Crystal & Symmetry & Case & Method & Remark & Result & experiment \\
\hline
Li7BiO6 (lithium bismuth oxide) & R3 & - & DD-r²SCANH with spin-orbit coupling & - & computed electronic band gap 5.2 eV & - \\
CCsN & R3m & - & r²SCAN+rVV10 & - & formation energy -0.4 eV/atom & CCsN (Pm-3m): formation enthalpy = -121 kJ/mol (298.15 K) \\
BrI2Tl3 & Cmmm & - & r²SCAN+rVV10 & - & net spin moment 0.0 μB/atom & - \\
H4N2O3 & Cmm2 & - & HSE06 & - & computed electronic band gap 5.2 eV & - \\
intermetallic Li2LaIn & Fm-3m & - & r2SCAN & - & average volume per atom 23 Å³ per atom & - \\
BrHSr & P4/nmm & - & r2SCAN & - & average volume per atom 22 Å³ per atom & volume = 21.99 Å³/atom (diffraction) \\
Cs2SrHgBr6 (cesium strontium mercury bromide) & I4/m & - & r²SCAN+rVV10 & - & highest Γ-point phonon frequency without LO–TO splitting 171 cm-1; frequency ω of the phonon with the highest Raman intensity 171 cm-1; absolute Raman efficiency of the dominant line at wavenumbers greater than 50 cm⁻¹ 174.1 10⁻⁹ per cm and steradian; Raman efficiency summed over all non-longitudinal modes above 50 cm⁻¹ 466.0 10⁻⁹ per cm and steradian; integrated intensity of the dominant Raman line normalised to the sum over all lines above 50 cm⁻¹ (LO lines excluded) 37 % & - \\
Cs2Tl2V2O7 (cesium thallium vanadium oxide) & P3m1 & - & r2SCAN & - & computed electronic band gap 3.5 eV & - \\
BaMg2Ge2 (barium magnesium germanide) & I4/mmm & - & r²SCAN+rVV10 & - & average volume per atom 24 Å³ per atom & volume = 24.71 Å³/atom (diffraction) \\
PbHg2F6 (lead mercury fluoride) & P-3m1 & - & r2SCAN & - & frequency of the lowest-lying optical mode 47 cm-1; width of the negative-permittivity region between 30 and 330 cm⁻¹ 133 cm-1 & - \\
Ba2H2BrF & P3m1 & - & HSE06 & - & computed electronic band gap 4.2 eV & - \\
L12 Al3Lu & - & element: Al & r²SCAN+rVV10 & - & principal EFG component Vzz at Al 2.13 10²¹ V/m²; aluminum quadrupole asymmetry parameter 0.00; NQCC of ²⁷Al 7.55 MHz; highest ²⁷Al NQR frequency 2.27 MHz & - \\
CuSbSe2 & P3m1 & - & r2SCAN & - & electron effective mass in the lightest direction 0.16 m_e; m*e along the heaviest axis 1.56 m_e; electron DOS mass 0.30 m_e; interband spacing to the next-higher band at the electron band edge 0.82 eV; smallest vertical gap to the next band up among states near the conduction band edge 0.75 eV; mh* along the lightest direction 0.36 m_e & - \\
KNi2In9 & P6/mmm & - & PBEsol & - & average volume per atom 23 Å³ per atom & volume = 23.64 Å³/atom (293 K, diffraction) \\
K2ThSb2 (potassium thorium antimonide) & P-3m1 & - & r²SCAN+rVV10 & - & density ρ 4.96 g cm⁻³; E_coh 3.49 eV/atom & - \\
LiS2Sb & Cmc2_1 & - & r²SCAN, of the electrons alone, at long wavelengths & - & birefringence δ 0.720; n 2.870 & - \\
full-Heusler Pd2ScSn & - & - & anisotropic Eliashberg theory in PBEsol & - & superconducting transition temperature from anisotropic Eliashberg theory 2.7 K & superconducting temperature = 2.25 K (by transport measurements) \\
Mg6HfO8 (magnesium hafnium oxide) & Fm-3m & - & r2SCAN & - & ε(0) 12 & - \\
tetragonal spinel LiNbO4Zn & - & - & r2SCAN & - & net spin moment 0.0 μB/atom & - \\
YAgSe2 (yttrium silver selenide) & P-3m1 & element: Ag & PBEsol, harmonic & - & softest optical mode frequency at q = 0 in GGA-PBEsol (negative if unstable) 51 cm-1; PBEsol maximum zone-center phonon frequency without the nonanalytic term 203 cm-1; PBEsol frequency of the softest cell-doubling mode (negative values denote imaginary modes) 31 cm-1; PBEsol minimum phonon frequency ω_min (negative if imaginary, otherwise set to 0) 0 cm-1; maximum phonon frequency (PBEsol) 234 cm-1; centroid of the PBEsol phonon density of states 117 cm-1 & - \\
InVO4 (indium vanadium oxide) & I4_1/a & - & r2SCAN & without LO-TO splitting & highest-frequency Γ mode without LO–TO splitting 833 cm-1 & InVO4 (Cmcm): highest zone-centre phonon = 918 cm⁻¹ (Raman) \\
ThCu2Si2 (thorium copper silicide) & I4/mmm & - & r²SCAN+rVV10 & - & density ρ 8.42 g cm⁻³; energy above the convex hull of competing phases -83 meV/atom; E_coh 5.46 eV/atom; D(EF) 0.26 per eV per atom & - \\
Br6Hg3Te2Zr & C2/c & - & r²SCAN+rVV10 & - & computed Kane energy at the minimum direct band gap 0.15 eV & - \\
OsSSe & P2_13 & - & r2SCAN & - & computed electronic band gap 0.1 eV & - \\
intermetallic GaAl2 & P-6m2 & - & r2SCAN & - & net spin moment 0.0 μB/atom & - \\
RbI2Br & Pnma & temperature: 300 & r²SCAN+rVV10 & - & maximum directional lattice thermal conductivity at 300 K from the Boltzmann transport equation with r2SCAN 0.38 W m⁻¹ K⁻¹; mean κ_lat at 300 K with no phonon–isotope scattering (r2SCAN phonon BTE) 0.33 W m⁻¹ K⁻¹; mean phonon Γ/ω (r2SCAN+vdW, 300 K) 6.3 %; proportion of κ_lat due to interband phonon tunnelling at 300 K (r2SCAN with vdW interactions) 31 %; four-phonon scattering rate of heat-carrying phonons normalized to their total rate at 300 K (Boltzmann equation, r2SCAN functional) 13 %; phonon mean free path at 50% cumulative lattice thermal conductivity at 300 K (BTE, r2SCAN) 6.0 nm & - \\
SrLaNbO4 (strontium lanthanum niobium oxide) & I4mm & - & r²SCAN+rVV10 & - & formation energy -3.1 eV/atom & - \\
Y3Pd2Si3 (yttrium palladium silicide) & Cmcm & - & r2SCAN & - & computed electronic band gap 0.0 eV & - \\
O2Sc2Se9Zr4 & C2/m & - & r²SCAN+rVV10 & - & net spin moment 0.0 μB/atom & - \\
CKNSe & P-1 & - & r²SCAN+rVV10 & - & ε(0) 5 & - \\
InNa3O5Si & Pna2_1 & - & r2SCAN & - & average volume per atom 14 Å³ per atom & - \\
Ta3NiH4 (tantalum nickel hydride) & P4/mmm & - & r2SCAN & - & computed electronic band gap 0.0 eV & - \\